Calculated properties

InGa3Se4 (Cm, No. 8), -1.6% biaxial strain in the (100) plane
functional: r²SCAN+D3(BJ)
remark: doubtful
electron band mass: 0.34 m₀

Fe2PdPt3Ni2 (Pmmm, No. 47)
functional: PBEsol
volume per atom: 13.2 A^3/atom

O1-nickel(IV) oxide (P-3m1, No. 164)
functional: r²SCAN+rVV10
theoretical bandgap energy: 1.27 eV

FeNi (Pm-3m)
functional: PBE
volume per atom: 11.6 A^3/atom
observed: FeNi (P4/mmm): volume = 11.49 Å³/atom (diffraction)

MgGeSi2P4 (I-4, No. 82)
functional: PBE
formation energy from the elements: -0.17 eV/atom

ZrSi5C6 (P3m1, No. 156)
functional: GFN1-xTB (tight binding)
remark: without LO-TO splitting
top zone-centre optical mode: 833 cm⁻¹

Sn2GeSi (C2/m), +1.5% biaxial strain in the (100) plane
functional: LDA
volume per atom: 26.8 A^3/atom

SnPbI4 (P2/m, No. 10)
functional: PBE+rVV10L
electron band mass: 0.31 m₀

YPt2Ga2 (I4/mmm, No. 139)
functional: PBE
D(E) averaged from about 0.2 eV below to about 0.2 eV above EF: 0.506 states/eV per atom

Cr4GeS8 (F-43m, No. 216)
functional: PET-OMat-S (machine-learned potential)
remark: without LO-TO splitting
top zone-centre optical mode: 485 cm⁻¹

Al8Se5S3 (Pm), +1.6% biaxial strain in the (001) plane
functional: PBE+D3(BJ)
electron band mass: 0.48 m₀

WTcO6 (P4/mmm)
functional: PET-OMat-S (machine-learned potential)
remark: without LO-TO splitting
top zone-centre optical mode: 935 cm⁻¹

TiMn3O6 (R3, No. 146)
functional: MACE-MPA-0 (machine-learned potential)
lowest ω_opt(Γ) (< 0 if imaginary): 132.8 cm⁻¹

Ge3C (P3m1)
functional: MACE-MPA-0 (machine-learned potential)
volume per atom: 16.9 A^3/atom

HfTi3O8 (Cm, No. 8), +2.4% biaxial strain in the (001) plane
functional: GFN1-xTB (tight binding)
volume per atom: 11.6 A^3/atom

MgZnO2 (Pm, No. 6)
functional: HSE06@PBE
theoretical bandgap energy: 3.56 eV
observed: MgZnO2 (alloy, P63mc): band gap = 4.5 eV (film)

PtAu4 (Im-3m), on the lattice of PtHg4
functional: PBEsol
direction-averaged ωp: 4.572 eV
orientation-averaged ρλ product: 15.80 10⁻¹⁶ Ω m²

Ba2SrZr3O9 (Pmm2, No. 25)
functional: PBE
density: 5.783 g/cm^3
average nearest-neighbor distance ⟨dNN⟩: 2.249 Å
unit cell dimension a: 4.208 Å
b-axis length: 12.62 Å
c-axis lattice parameter: 4.218 Å
mean distance between the zirconium site and the 5 closest atoms: 2.099 Å

tungsten triselenide (P4/ncc, No. 130), -3% biaxial strain in the (001) plane
functional: PBE+D3(BJ)
remark: doubtful: the gap is so narrow that the bands may be inverted
hole eff. mass (directional harmonic avg.): 1.070 m₀

CoNi4Si10 (Immm, No. 71), +1.2% biaxial strain in the (001) plane
functional: PBEsol
unit cell dimension a: 3.845 Å
b-axis length: 5.404 Å
c-axis lattice parameter: 18.82 Å
density: 4.879 g/cm^3
average nearest-neighbor distance ⟨dNN⟩: 2.313 Å
d_min(Si–first shell): 2.297 Å

In3PSb2 (Imm2)
functional: revPBE+D3
volume per atom: 32.4 A^3/atom

perovskite YGaO3 (Pnma, No. 62)
functional: r²SCAN
density: 6.224 g/cm^3
average nearest-neighbor distance ⟨dNN⟩: 2.035 Å
unit cell dimension a: 5.544 Å
b-axis length: 7.558 Å
c-axis lattice parameter: 5.263 Å
mean distance between the yttrium site and the 6 closest atoms: 2.343 Å

SnSi5C6 (P3m1, No. 156), +0.8% uniaxial strain along [0001]
functional: PBE
mean ε_trans: -0.082 %

3R-tungsten(IV) sulfide
functional: GFN1-xTB (tight binding)
volume per atom: 16.9 A^3/atom
observed: volume = 17.74 Å³/atom (diffraction)

CrWCN (P3m1, No. 156)
functional: PBE
remark: doubtful: it includes the strain energy of another functional's geometry
formation energy from the elements: -0.25 eV/atom

ZrTi3Si2Ge2 (Pmm2, No. 25)
functional: WC
theoretical bandgap energy: 0.00 eV

Na2Be2O3 (P21/c, No. 14), +3.38% shear strain between [001] and [010]
functional: r²SCAN
remark: without LO-TO splitting
top zone-centre optical mode: 844 cm⁻¹

Ti4AlN5 (R-3m, No. 166)
functional: SevenNet-l3i5 (machine-learned potential)
B0: 284 GPa

Mg2SiGeO6 (Cm)
functional: SevenNet-l3i5 (machine-learned potential)
volume per atom: 10.8 A^3/atom

Fe3Co5 (Pmm2, No. 25)
functional: EAM (force field)
B0: 193 GPa

La2FeAlO6 (R-3, No. 148), +1.6% biaxial strain in the (0001) plane
functional: PBE
largest on-site spin moment: 4.001 Bohr magnetons

SrZnF4 (P4/mmm)
functional: PET-MAD-S 1.6 (machine-learned potential)
volume per atom: 13.1 A^3/atom
observed: SrZnF4 (I41/a): volume = 14.42 Å³/atom (diffraction)